compound  symmetry  method  result  lab value
titanite-type CaSi₂O₅  -  vdW-DF3-opt2, Reuss's bound, as under hydrostatic pressure  bulk modulus K 164 GPa  bulk modulus = 178.2 GPa (titanite A2/a, isothermal, A2/a phase stable above about 0.2 GPa, K' fixed at 4, high-pressure X-ray diffraction)
BaCoF₄  Cmc2₁, #36  revPBE+D3  site-resolved spin magnetic moment of Co 2.51 Bohr magnetons  ordered moment = 3.4 μB (for Co, 4.7 K)
C14 YOs2  P63/mmc  DFT-LDA  total magnetic moment per atom 0.00 μB per atom  -
ZnAl2O4 spinel  Fd-3m  B3LYP  theoretical electronic band gap 6.21 eV  -
chalcopyrite zinc germanium diarsenide  -  BEEF-vdW  E_form -0.17 eV per atom  formation enthalpy = -73.2 kJ/mol
tetragonal spinel lithium zinc niobate  -  PBE+D3  unit-cell parameter a 6.083 Å; unit-cell parameter c 8.372 Å  a = 6.079, c = 8.401 Å (spinel-type, tetragonal, powder)
ThCr2Si2-type LaPd₂As₂  -  AM05  longitudinal acoustic velocity (vL) 4.48 km/s; S-wave velocity VS 2.25 km/s; ΘD 280 K  Debye temperature = 261 K (calorimetric, low-temperature specific heat)
Na2W2O7  Cmce  revPBE  high-frequency dielectric constant 3.06  -